AlGa₂N₄Sc (space group P-42m), point defect Co_Al, sublattice concentration 1/4
functional: GGA-PBE
lattice parameter a: 4.609 angstrom
cell length c: 4.594 angstrom
average nearest-neighbor distance at the 4-coordinate dopant site: 1.962 angstrom
relative change in volume per atom: 0.236 %

Cl₆Mg₂Zn, point defect Se_Cl (next to 1 Mg and 2 Zn) in a sheet, sublattice concentration 1/18
functional: LDA
remark: doubtful: it includes the strain energy of another functional's geometry
ΔE_sub: 3.43 eV

LiGaO2 (space group P4/mmm), (110) surface, 6.4 Å film
functional: PBE+D3(BJ)
VBM depth below vacuum: 5.66 eV

YLu2F9 (space group P-3m1), neutral H interstitial, 36-atom cell
functional: GGA-PBEsol
maximum atomic displacement in the host lattice: 1.081 angstrom

rock-salt zinc(II) oxide (001), 17.1 Å thick layer
functional: GGA-PBEsol
specific surface energy: 0.75 J m⁻²

CdCl₄Zn, 2D sheet
functional: HSE03
VBM depth below vacuum: 8.70 eV

RhRu₃ (space group Pmmn)
functional: GGA-PBE
lowest zone-center optical phonon frequency (negative if imaginary): 110.4 cm^-1

Al₄Co₂NiPt (space group Amm2)
functional: GGA-PBE
lattice parameter a: 4.139 angstrom
unit cell dimension b: 5.879 angstrom
cell length c: 8.316 angstrom
mass density: 7.870 g/cm³
average nearest-neighbor distance: 2.507 angstrom
average nearest-neighbor distance around Ni (CN = 14): 2.714 angstrom

Mg₄P₂Se (space group P4/mmm), point defect Sb_Se, sublattice concentration 1/4
functional: r²SCAN
N(E) within ~0.4 eV of EF: 0.447 states/eV per atom

NiSi₂Ti (001) (space group Pmmn), 4.8 Å thick layer
functional: GGA-PBEsol
specific surface energy: 1.25 J m⁻²

AlIn2GaP4 (space group P-42m)
functional: GGA-PBEsol
mass density: 4.118 g/cm³
average nearest-neighbor distance: 2.418 angstrom
lattice parameter a: 5.653 angstrom
cell length c: 5.681 angstrom
average nearest-neighbor distance around In (CN = 4): 2.524 angstrom
average nearest-neighbor distance around Al (CN = 4): 2.385 angstrom

Mg₂O₃Zn (space group P-3m1)
functional: GGA-PBEsol
cell volume per atom: 9.5 Å³/atom

GaInO₃ (space group R-3)
functional: SevenNet-l3i5 (machine-learned potential)
cell volume per atom: 11.6 Å³/atom
measured: GaInO3 (P63/mmc): volume 11.42 Å³/atom (diffraction)

Nb2AlC MAX phase (space group P63/mmc), Cd substituting for Al, under -0.75% of biaxial strain in the (0001) plane (on the ordered crystal's own axes), 1 in 8
functional: GGA-PBE
N(E) within ~0.4 eV of EF: 0.387 states/eV per atom

D022 titanium trialuminide (100), 11.5 Å thick layer
functional: BLYP
remark: doubtful: it includes the strain energy of another functional's geometry
specific surface energy: 1.27 J m⁻²

Mg2CdZnS4 (space group R3m), neutral Mg vacancy (site 2 of 2), 32-atom cell, from the pure elements
functional: MACE-MPA-0 (machine-learned potential)
E_f: 4.91 eV

PtTe2 (space group P-3m1), (10-10) surface, 3.5 Å film
functional: GGA-PBE
average nearest-neighbor distance: 2.649 angstrom
slab thickness between the outermost nuclei: 1.619 angstrom
closest atom–atom distance: 2.649 angstrom

Ag, (0001) film, about 12 Å thick, with Cu for the outermost Ag
functional: GGA-PBEsol
calculated energy gap: 0.00 eV

C₅HfMo₂Ta₂ (space group C2/m)
functional: MACE-MPA-0 (machine-learned potential)
remark: without LO-TO splitting
highest optical phonon frequency at Γ: 642 cm^-1

zirconium titanate (space group P2₁/m)
functional: MACE-MPA-0 (machine-learned potential)
heat of formation: -3.29 eV atom⁻¹
measured: ZrTiO4 (orthorhombic alpha-PbO2 type, disordered, Pbcn): formation enthalpy -2015 kJ/mol (powder, 298 K, oxide-melt solution calorimetry with tabulated oxide enthalpies)

OSb₂Te₂ (space group C2/m), point defect V_O⁰, 30-atom supercell, elemental reference states
functional: PBE+D3
E_f: 2.98 eV

CN₂Nb₄ (100) (space group I4/mmm), 8.9 Å thick layer
functional: GGA-PBE
average nearest-neighbor distance: 2.133 angstrom
slab thickness between the outermost nuclei: 7.032 angstrom
closest atom–atom distance: 2.082 angstrom

PtSSe (space group P-3m1), point defect Cl_S, sublattice concentration 1/8
functional: PBE+D3(BJ)
ΔE_sub: 0.55 eV

SSeTe₂Zn₄ (space group P3m1), point defect Cd_Zn (next to 1 S and 3 Te), sublattice concentration 1/16
functional: PBE0
calculated widest DOS gap near the Fermi level EF: 1.888 eV
calculated gap between the highest occupied and lowest unoccupied levels: 1.888 eV

AlN₄ScY₂ (space group I4/mmm)
functional: r²SCAN
heat of formation: -1.63 eV atom⁻¹

TiMoAl4 (space group Amm2), Ga substituting for Al (site 3 of 4), 1 in 24
functional: r²SCAN+rVV10
remark: doubtful: it includes the strain energy of another functional's geometry
ΔE_sub: 0.09 eV

chalcopyrite copper gallium selenide, point defect V_Ga⁰, 32-atom simulation cell
functional: GGA-PBE
calculated widest DOS gap near the Fermi level EF: 0.523 eV
calculated gap between the highest occupied and lowest unoccupied levels: 0.000 eV
measured: undoped CuGaSe2 (chalcopyrite, I-42d): band gap 1.7 eV

alpha-germanium monoselenide
functional: HSE06@PBE
calculated energy gap: 1.15 eV
measured: band gap 1.2 eV (optical)

germanium(IV) sulfide, 2D sheet
functional: GGA-PBEsol
lattice parameter a: 3.463 angstrom
thickness excluding van der Waals radii: 2.850 angstrom

alpha-lithium aluminum oxide (11-20) (space group R-3m), 7.0 Å thick layer
functional: HSE06@PBE
calculated energy gap: 4.91 eV

GaAlNP (space group P3m1), (11-20) surface, 6.9 Å film
functional: AM05
remark: doubtful: it includes the strain energy of another functional's geometry
specific surface energy: 0.37 J m⁻²

HfS₄Zr (space group C2/m), 2D sheet, layer number N = 1
functional: PBE0@PBE
calculated smallest valence-to-conduction band gap at the same k-point: 2.766 eV